DFT results

At the DFT (r2SCAN) level, Ga₈ZnNi₆(101̄1) surface (R3̄) (11.1 Å film) shows a N(E) within ~0.2 eV of E_F of 0.411 states/eV per atom.

At the hybrid DFT (HSE06) level, Ba2Sr2SiGe (P-4m2) shows an atomic volume of 40.5 Å³ per atom.

At the PET-MAD-S 1.6 (machine-learned potential) level, RbKAu2 (Amm2) shows a ΔE_f of -0.30 eV per atom.

According to hybrid DFT (HSE06), PbP₂O₆ (P2₁/c) has an a-axis lattice constant of 7.374 Å, a b of 8.095 Å and a c of 17.58 Å.

According to SevenNet-0 (machine-learned potential), SrSO₂ (Aea2) has a ΔE_f of -1.85 eV per atom.

According to SevenNet-0 (machine-learned potential), the neutral Pd vacancy in PdBaGeSi₂ (I4mm) (45-atom cell, from the pure elements) has a ΔE_f of 1.99 eV.

In experiments on bulk CrBaO4 (Pnma), the band gap is 2.63 eV (powder, UV-visible diffuse reflectance). At the DFT (PBEsol) level, CrBaO₄(110) surface (I4₁/amd) (5.6 Å film) shows a calculated minimum vertical band gap of 2.816 eV.

At the PET-OMat-S (machine-learned potential) level, InRu₄Sc₂Hf (C2/m) shows an atomic volume of 16.7 Å³ per atom.

At the hybrid DFT (HSE06) level, the (100) surface of WPtNi2 (I-4m2) (3.6 Å film) (remark: doubtful: it includes the strain energy of another functional's geometry) shows a surface energy of 2.65 J m⁻².

According to DFT (r2SCAN), CuUGe (P6̄m2) has an atomic volume of 19.8 Å³ per atom.

According to MS0, Bi substituting for Te in CdAlSbTe (R3m) (1 in 7) has a calculated largest gap near E_F of 1.078 eV and a calculated gap between the highest occupied and lowest unoccupied levels of 0.000 eV.

According to hybrid DFT (HSE06), the neutral Se vacancy (next to 1 Cd and 3 Hg) in ordered Mg₀.₁₂₅Cd₀.₁₂₅Hg₀.₇₅Se (Amm2) (32-atom cell, from the pure elements) (remark: doubtful: it includes the strain energy of another functional's geometry) has a ΔE_f of 1.76 eV.

At the DFT (r2SCAN) level, Sn₆Fe₆Hf (P6/mmm) (remark: not the ground state) shows a N(E) within ~0.4 eV of E_F of 0.434 states/eV per atom, a spin polarisation in the vicinity of the Fermi level of -25.87 % and a maximum spin magnetic moment on a single atom of 2.714 μ_B.

At the HSE12s level, RbAlS2 (C2/c) shows a median optical excitation energy of 8.291 eV.

According to r²SCAN+SOC, a neutral Ti-on-Au antisite in Ti3AuN2 (P63/mmc) (48-atom cell) has a N(E) within ~0.4 eV of E_F of 0.559 states/eV per atom.

According to r²SCAN+SOC, AlGaAu₂Ca(100) surface (I4̄m2) (6.2 Å film) has a N(E) within ~0.2 eV of E_F of 0.480 states/eV per atom.

According to hybrid DFT (HSE06), the (100) surface of Ga4Al2AsSb5 (C2) (19.2 Å film) has a mean distance to the closest neighbouring atom of 2.576 Å, a slab thickness d between the centres of the outermost atoms of 17.70 Å and a minimum atomic pair distance r_min of 2.444 Å.

At the hybrid DFT (HSE06) level, Li2TlAsS4 (I-42m) shows an atomic volume of 22.9 Å³ per atom.

According to DFT (LDA), ZrCu₄S₄(001) surface (I4̄2m) (21.4 Å film) (remark: doubtful: it includes the strain energy of another functional's geometry) has a surface energy of 0.27 J m⁻².

At the r²SCAN+rVV10 level, InRh₂Fe(110) surface (Fm3̄m) (6.5 Å film) shows a N(E) within ~0.2 eV of E_F of 0.568 states/eV per atom, a spin polarisation in the vicinity of the Fermi level of -50.10 % and a maximum spin magnetic moment on a single atom of 3.521 μ_B.

At the hybrid DFT (HSE06) level, a Sb dopant on a P site in GaBaP₂O₈ (P3̄) (1 in 6) shows a N(E) within ~0.4 eV of E_F of 0.455 states/eV per atom.

According to hybrid DFT (HSE06), the neutral Ga vacancy (12-fold site) in Ga₉La₃Mg₂ (C2/m) (28-atom cell, from the pure elements) (remark: doubtful: it includes the strain energy of another functional's geometry) has a ΔE_f of 1.41 eV.

At the DFT (PBEsol) level, the (11-20) surface of SnHgS2 (R-3m) (3.6 Å film) shows a surface energy of 0.21 J m⁻².

According to hybrid DFT (HSE06), a Te dopant on a Se site in SnInNi₃Se₂ (R3̄m) (1 in 8) has a N(E) within ~0.4 eV of E_F of 0.306 states/eV per atom.

At the rev-vdW-DF2 level, AgCaTeI (C2/m) shows a hole conductivity effective mass (directional harmonic mean) of 0.502 m0.

According to PET-OMAD-S (machine-learned potential), ordered MgSe₀.₆S₀.₂Te₀.₂ (Cm) has a Voigt–Reuss–Hill shear modulus of 39.74 GPa, a VRH-averaged elastic modulus E of 97.77 GPa, a highest Γ-point phonon frequency of the simulation cell of 287.7 cm⁻¹, an energy of mixing ΔE_mix (reference states: Mg₅Se₄Te and Mg₅S₄Te, both in space group I4/m) of 3.575 meV atom⁻¹, a ν_VRH of 0.230 and an aggregate compressional wave velocity V_P of 5.233 km s⁻¹.

At the DFT (r2SCAN) level, a neutral Zn antisite on the Sn site (4-fold site) in Sn₃ZnRh₄Sr₂ (P4̄m2) (30-atom cell, from the pure elements) shows a ΔE_f of 0.62 eV.

At the DFT (PBEsol) level, In₈Co (P31m) shows a N(E) within ~0.4 eV of E_F of 0.495 states/eV per atom.

At the DFT (r2SCAN) level, an Al dopant on a Ga site in GaTi₂C (R3m) (25% Al) shows an a-axis lattice constant of 3.057 Å, a c of 20.31 Å, an average distance from the dopant site to its 13 nearest neighbors of 2.991 Å and a relative change in mean atomic volume of 0.418 %.

According to DFT (PBEsol), Sn₃CuAu₂(110) surface (Cmcm) (8.3 Å film) has a work function Φ of 4.45 eV.

According to DFT (PBEsol), the (100) surface of Au5Cu4Ga2 (C2/m) (4.3 Å film) has a work function Φ of 4.79 eV.

At the AM05 level, the neutral O vacancy (4-fold site) in Ti₂LaSrO₆ (I4̄2m) (40-atom cell, from the pure elements) (remark: doubtful: it includes the strain energy of another functional's geometry) shows a ΔE_f of 6.12 eV.